Simulation summary

* BAlAs2 (Pmm2), +3% biaxial strain in the (001) plane, other dimensions held: PBEsol (remark: without LO-TO splitting) highest zone-center phonon 586 cm⁻¹
* Mo2VNb5 (C2), -4.5% uniaxial strain along [100]: HSE06 (remark: without LO-TO splitting) highest zone-center phonon 271 cm⁻¹
* BaIn2TeSe3 (C2): r²SCAN (remark: without LO-TO splitting) highest zone-center phonon 231 cm⁻¹
* SnPtScLi (F-43m): MACE-MPA-0 (machine-learned potential) (remark: without LO-TO splitting) highest zone-center phonon 381 cm⁻¹
* PbMgSnS3 (P3m1): PBEsol (remark: without LO-TO splitting) highest zone-center phonon 275 cm⁻¹
* TiHfN2 (P-3m1): SevenNet-0 (machine-learned potential) (remark: without LO-TO splitting) highest zone-center phonon 639 cm⁻¹
* Ir3CoTa2 (R-3m): r²SCAN (remark: doubtful: the cells may be in different spin or electronic states, so their differences needn't come from the stated change; without LO-TO splitting) highest zone-center phonon 332 cm⁻¹
* WMo3O12 (Cm), +2.4% biaxial strain in the (001) plane: r²SCAN (remark: without LO-TO splitting) highest zone-center phonon 1022 cm⁻¹
* zinc-blende InSb (F-43m), +3.6% uniaxial strain along [110]: PET-MAD-S 1.6 (machine-learned potential) (remark: without LO-TO splitting) highest zone-center phonon 175 cm⁻¹; vs expt.: unstrained InSb (zinc blende, F-43m): highest zone-centre phonon 180 cm⁻¹ (Raman spectroscopy)
* InCuSrS3 (Cmcm): PBEsol (remark: without LO-TO splitting) highest zone-center phonon 281 cm⁻¹
* zinc indium selenide (P-42m): r²SCAN (remark: without LO-TO splitting) highest zone-center phonon 213 cm⁻¹
* Al3CdLa3Ge2 (P-62m): PBEsol (remark: without LO-TO splitting) highest zone-center phonon 237 cm⁻¹